Simulation summary

When CaPtAl₂ (No. 63) is calculated with HSE06 hybrid DFT, the calculated E_gap is 0.00 eV.

We ran DFT (PBEsol) on CdBi2S4 (C2/m) and found that its electron effective mass m* is 0.25 mₑ.

When Mg₂ZnSb₂ (No. 72) is calculated with PET-OMat-S (machine-learned potential), the ΔE_f is -0.22 eV atom⁻¹.

We ran r2SCAN meta-GGA on YInS3 (Cmc21) and found that its electron effective mass m* is 0.45 mₑ.

We ran mBEEF on TiTa3Co7Cu (P3m1) and found that its magnetization M is 0.63 μB/atom.

We ran DFT (PBEsol) on L12 YPt3 (Pm-3m) and found that its electronic DOS in a window of about ±0.2 eV centered on the Fermi energy is 0.719 states/eV per atom and its mean magnitude of the group velocity on the Fermi surface is 4.041 10⁵ m/s.

When Au3In4Sn (P4mm) is calculated with PET-OMat-S (machine-learned potential), the ΔE_f is -0.10 eV atom⁻¹.

When BaCuSeF (No. 129) (on the lattice of BaCuTeF) is calculated with DFT (PBEsol), the mean NN distance is 2.623 angstrom and the average distance from the Se site to its 4 nearest neighbors is 2.564 angstrom.

We ran PET-OMAD-S+D3(BJ) (machine-learned potential) on Na₂O (No. 227) (-1% biaxial strain in the (111) plane) and found that its cell volume per atom is 39.6 Å3/atom. When unstrained Na2O (Fm-3m) is measured, the volume is 14.25 Å³/atom (diffraction).

When CO2 (P42/mnm) (at 1 GPa) is calculated with GLLB-SC, the electron effective mass m* is 0.81 mₑ.

We ran MS0 on CsRbCdNiF6 (F-43m) (spins alternating (001) planes) and found that its largest local spin magnetic moment μ_spin is 1.776 μB.

We ran PET-MAD-S 1.6 (machine-learned potential) on In₃Ga₃Sb₂As₄ (No. 156) and found that its elastic stiffness coefficient c44 is 23.27 GPa, its Voigt-Reuss-Hill Poisson ratio ν_VRH is 0.278, its Vickers hardness (empirical model) is 4.119 GPa, its polycrystalline longitudinal sound velocity is 4.025 km/s, its isotropic aggregate V_S is 2.231 km/s and its θ_D^el is 244.6 K.

When BaIn6Sn2 (P4/mmm) is calculated with PET-OMAD-S (machine-learned potential) (remark: doubtful: it relaxed to a cell whose proportions differ from the given one's by over 8%), the cell volume per atom is 28.6 Å3/atom.

We ran DFT (PBEsol) on CaTlO₆I (No. 149) and found that its elastic stiffness coefficient c33 is 93.67 GPa, its elastic stiffness coefficient c44 is 34.03 GPa, its Voigt-Reuss-Hill Poisson ratio ν_VRH is 0.314, its polycrystalline longitudinal sound velocity is 4.760 km/s, its isotropic aggregate V_S is 2.477 km/s and its θ_D^el is 341.5 K.

When CBrN (No. 160) is calculated with HISS+SOC, the calculated minimum direct band gap is 7.645 eV.

We ran r2SCAN meta-GGA on CuPd₆Sb₂ (No. 189) and found that its ΔE_f is -0.30 eV atom⁻¹.

We ran SG4 on Nb₃Mo₅ (No. 123) and found that its ΔE_f is -0.12 eV atom⁻¹.

We ran r2SCAN meta-GGA on LiTiPtGa (No. 216) and found that its cell volume per atom is 14.2 Å3/atom.

We ran DFT (PBEsol) on Mg₂Zn₄S₅Te (No. 143) and found that its cell volume per atom is 21.6 Å3/atom.

When Co3CuAl4 (P3m1) is calculated with DFT (PBEsol), the electronic DOS in a window of about ±0.2 eV centered on the Fermi energy is 0.865 states/eV per atom, the spin polarization around the Fermi energy is -41.19 % and the largest local spin magnetic moment μ_spin is 1.375 μB.

When Au₂InBi₃ (No. 123) is calculated with optB88-vdW, the ΔE_f is 0.11 eV atom⁻¹.

When NbWCr4 (Pmma) is calculated with PET-OMat-S (machine-learned potential) (remark: without LO-TO splitting), the ω_max(Γ) is 393 cm-1.

We ran DFT (PBEsol) on FeCo₃Al₂ (No. 123) (+1% uniaxial strain along [001]) and found that its energy difference ΔE with respect to the unstrained lattice is 0.683 meV/atom and its uniaxial stress (tension positive) is 1.874 GPa.

When Sr₅CaCd₄ (No. 123) is calculated with DFT-LDA, the electronic DOS in a window of about ±0.2 eV centered on the Fermi energy is 0.771 states/eV per atom.